{"formula": "Mn5Si3O12", "sg": "Ia-3d", "xc": "DFT-LDA", "spin moment at the Mn site [μB]": 4.15}
{"formula": "Ni2SiO4", "sg": "Fd-3m", "xc": "DFT (r2SCAN)", "formation energy [eV/atom]": -2.0, "measured": "formation enthalpy -1390 kJ/mol (powder, 298.15 K)"}
{"formula": "delafossite PdCoO2", "xc": "HSE06, Reuss's bound, as under hydrostatic pressure", "incompressibility [GPa]": 225, "measured": "bulk modulus 224 GPa (3-layer polytype, powder, high-pressure XRD to 10 GPa)"}
{"formula": "Pb3O4", "sg": "P4_2/mbc", "case": "at the r²SCAN equilibrium geometry", "xc": "DD-RSH-CAM with spin-orbit coupling", "theoretical band gap Eg [eV]": 2.7, "measured": "band gap 2.1 eV (n-type)"}
{"formula": "α-Li3N", "xc": "hybrid DFT (HSE06)", "lattice constant a [Å]": 3.595, "unit-cell parameter c [Å]": 3.839, "measured": "a = 3.648, c = 3.875 Å (α)"}
{"formula": "Fe2As", "sg": "P4/nmm", "xc": "AM05", "formation energy [eV/atom]": -0.1}
{"formula": "Re2C", "sg": "P6_3/mmc", "xc": "PBE0", "lattice constant a [Å]": 2.836, "unit-cell parameter c [Å]": 9.785, "measured": "a = 2.842, c = 9.858 Å (powder XRD)"}
{"formula": "K3SbS4", "sg": "Cmc2_1", "xc": "HSE06+D3", "remark": "the highest of several in any direction", "ωLO(Γ) [cm-1]": 405}
{"formula": "zircon-type VHoO4", "xc": "r²SCAN+D4", "C33 [GPa]": 338, "C44 [GPa]": 51.1, "C66 [GPa]": 19.2, "measured": "C33 310.5 GPa, C44 48.5 GPa, C66 16.1 GPa"}
{"formula": "Hf3Si2", "sg": "P4/mbm", "xc": "optB88-vdW", "formation energy [eV/atom]": -0.7}
{"formula": "Rh2Si", "sg": "Pnma", "xc": "DFT (PBEsol)", "magnetic moment per atom [Bohr magnetons per atom]": 0.0}
{"formula": "1T-VSe2", "xc": "vdW-DF2", "remark": "the same as without the splitting, since it is a metal in vdW-DF2", "highest zone-center phonon frequency with LO-TO splitting [cm-1]": 262}
{"formula": "gamma-CuTi-type AgZr", "xc": "r²SCAN+D4", "lattice constant a [Å]": 3.471, "unit-cell parameter c [Å]": 6.592, "measured": "a = 3.471, c = 6.603 Å (B11)"}
{"formula": "Pt3Ho", "sg": "Pm-3m", "xc": "MACE-MPA-0 (a learned potential that was trained on PBE), at its own relaxed structure and not DFT's", "mean atomic volume [Å^3/atom]": 18, "measured": "volume 16.71 Å³/atom (diffraction)"}
{"formula": "Ruddlesden–Popper Ti2Sr3O7", "sg": "I4/mmm", "xc": "DFT (r2SCAN)", "mean atomic volume [Å^3/atom]": 13, "measured": "volume 12.92 Å³/atom (diffraction)"}
{"formula": "NiO", "sg": "Fm-3m", "xc": "revPBE+D3", "remark": "D3 may have made this false; in its own antiferromagnetic order", "magnetic moment per atom [Bohr magnetons per atom]": 0.0}